DFT results

Rb$_4$Si$_2$GeCS$_2$ (Cm, monoclinic)
functional: GLLB-SC
computed E$_g$: 2.7 eV

SrHfSb$_2$Te$_2$ (P4mm, tetragonal), -1.5% biaxial strain in the (100) plane
functional: MS2
computed E$_g$: 0.0 eV

gallium mononitride
functional: PBE
computed E$_g$: 1.7 eV
experiment: band gap 3.4 eV (2H)

Ga$_2$PAs (P$\bar{4}$m2, tetragonal), +1% biaxial strain in the (100) plane
functional: GW (G₀W₀@PBE)
computed E$_g$: 1.6 eV
experiment: unstrained Ga2PAs (alloy, F-43m): band gap 2.0 eV (300 K)

BiAlO$_3$ (bismuth aluminum oxide) (R3m, rhombohedral)
functional: LDA
computed E$_g$: 2.4 eV

ZrTi3Si2Ge2 (Pm), at 12 GPa
functional: PBE
computed E$_g$: 0.0 eV

klockmannite cupric selenide, +3% biaxial strain in the (0001) plane
functional: r2SCAN
computed E$_g$: 0.0 eV

TiSiSe$_2$ (Pmm2, orthorhombic)
functional: LDA
computed E$_g$: 0.0 eV

Si$_2$As$_3$PO$_{14}$ (P1, triclinic)
functional: HSE06+D3(BJ)
computed E$_g$: 4.7 eV

intermetallic Li$_3$Au (Fm$\bar{3}$m, cubic)
functional: PBE+D3(BJ)
computed E$_g$: 0.0 eV

Mg2GeSnO6 (Cc), +1.5% biaxial strain in the (100) plane
functional: HSE06
computed E$_g$: 3.8 eV

Mg$_5$HgS$_3$Te$_3$ (P3m1, trigonal)
functional: B3LYP
computed E$_g$: 1.6 eV

GaAlPAs (R3m, rhombohedral)
functional: HSE06@PBE
computed E$_g$: 2.0 eV

InGaS2 (I222), on the lattice of InGaSe2
functional: PBE
computed E$_g$: 0.5 eV

scandium orthoaluminate (R32, rhombohedral), +1.5% biaxial strain in the (11-20) plane
functional: r2SCAN
computed E$_g$: 5.0 eV

beta-gallium monoselenide (P6$_3$/mmc, hexagonal), +3.38% shear strain between [1-100] and [0001]
functional: HSE06@PBE
computed E$_g$: 1.6 eV
experiment: unstrained GaSe (P63/mmc): band gap 2.0 eV